Pb2RuTaO6 [P4/mmm], at 10 GPa | r2SCAN+SOC | computed band gap 0.00 eV
Al5N2P2Bi [I-4m2] | PET-OMat-S (machine-learned potential) | E_f -0.49 eV per atom
Al5N3PBi [R3m] | HSE06 | computed band gap 0.00 eV
Sn2MgO3 [Pmn2_1] | r2SCAN | atomic volume 19.1 Å^3/atom
CsO2I [C2/c] | AM05 (remark: doubtful: it includes the strain energy of another functional's geometry) | E_f -0.79 eV per atom
SrCaAu2Si2 [P-3m1] | PET-OMat-S (machine-learned potential) | K0 61 GPa
C6H2Cl2O4 [P2_1/c], at 1.5 GPa | PBEsol+D3(BJ) | atomic volume 10.6 Å^3/atom; vs lab value: C6H2Cl2O4 (P21/c) at ambient pressure: volume 12.31 Å³/atom (100 K, diffraction)
In2C3N6 [C2/m] | r2SCAN | electron effective mass m* 0.62 m0
Mo2RhNi [P4/mmm] | r2SCAN | K0 270 GPa
KBe2BO3H2 [R32] | SevenNet-l3i5 (machine-learned potential) (remark: doubtful: it relaxed to a cell whose proportions differ from the given one's by over 8%) | shear modulus (VRH average) 35.82 GPa | modulus of elasticity (Hill average) 89.06 GPa | stiffness matrix element C11 210.8 GPa | stiffness matrix element C12 65.15 GPa | stiffness matrix element C13 20.00 GPa | stiffness matrix element C33 44.66 GPa
MnPd8 [I4/mmm], no spin | HSE06 | atomic volume 14.6 Å^3/atom
Ba2PtHgN [P4/mmm] | r2SCAN | E_f -0.66 eV per atom
SiN [Pnnm], at 8 GPa | r2SCAN | atomic volume 11.8 Å^3/atom
ScHfNO2 [I2_12_12_1], +2% biaxial strain in the (001) plane | MACE-MPA-0 (machine-learned potential) | atomic volume 12.7 Å^3/atom
Hf2Zr2SSe7 [P3m1], on the lattice of Hf2Ti2SSe7 | HSE06 (remark: doubtful) | computed band gap 0.41 eV
SnHg2Zn2S5 [C222_1] | r2SCAN+D3(BJ) | computed Eg^dir 0.970 eV
W3Ge [Pm-3n] | N12 | polycrystalline Poisson's ratio ν (Hill average) 0.283 | longitudinal sound speed in the polycrystalline material 5.279 km/s | isotropic aggregate VS 2.906 km/s | Debye temperature from elastic wave velocities 389.6 K
Ag3CuS2 [I4_1/a] | mTASK (remark: doubtful) | hole conductivity effective mass (directional harmonic mean) 0.762 m0
H4SnNCl3 [R3] | LDA | computed band gap 1.92 eV
CuBSSe [Cc], at 8 GPa | HSE06 | cell parameter a 7.175 Å | b lattice parameter 7.172 Å | cell parameter along the c axis 5.690 Å | ρ 5.308 g/cm³ | mean distance to the closest neighbouring atom 2.016 Å | smallest first-neighbour distance of selenium 2.036 Å
Mn4CdGaC2 [P-6m2] | MACE-MPA-0 (machine-learned potential) | shear modulus (VRH average) 68.75 GPa | modulus of elasticity (Hill average) 168.9 GPa | stiffness matrix element C11 238.5 GPa | stiffness matrix element C12 66.69 GPa | stiffness matrix element C13 47.77 GPa | stiffness matrix element C33 156.4 GPa
Al5P4Sb [R3m] | GFN1-xTB (tight binding) | atomic volume 22.0 Å^3/atom
C5H12Te4 [I-4] | HSE06+BSE | Eb^exc of the direct-exciton ground state 1.041 eV
ZrRu5Si4 [P4/mmm], +3.38% shear strain between [001] and [100] | PBEsol | DOS near EF (about ±0.2 eV) 0.396 states/eV per atom | energy relative to the unstrained structure 1.838 meV/atom | shearing stress 1.481 GPa
Ag10Te4SeS [C2], at 6 GPa | r2SCAN | atomic volume 22.4 Å^3/atom
ScWO4 [I41/a], on the lattice of LuWO4 | PBEsol (remark: doubtful: the average over energy may be far from the value at the Fermi level itself, and can even change the other way) | DOS near EF (about ±0.4 eV) 0.524 states/eV per atom
ScGa2N3 [Amm2] | MACE-MPA-0 (machine-learned potential) | lowest zone-centre optic mode frequency (negative when imaginary) -240.6 cm⁻¹
α-tetrathiafulvalene (C6H4S4) [P2_1/c], at 4 GPa | HLE17 | computed Eg^dir 1.470 eV
VMo2 [I4/mmm] | LDA+SOC | DOS near EF (about ±0.2 eV) 0.539 states/eV per atom
HfSnS4 [C2/m], -1.5% biaxial strain in the (100) plane | HSE06+D3 | computed band gap 1.11 eV
Cs2NaTiCl6 [Fm-3m], at 1.5 GPa | SOGGA11 (remark: doubtful: the average over energy may be far from the value at the Fermi level itself, and can even change the other way) | DOS near EF (about ±0.2 eV) 0.823 states/eV per atom
stannite Cu2ZnSiS4 | r2SCAN | ρ 4.049 g/cm³ | mean distance to the closest neighbouring atom 2.208 Å | cell parameter a 5.223 Å | cell parameter along the c axis 10.49 Å | average distance from the Si site to its 4 nearest neighbors 2.149 Å; vs lab value: Cu2ZnSiS4 (orthorhombic wurtz-stannite, Pmn21): density 3.94 g/cm³ (observed)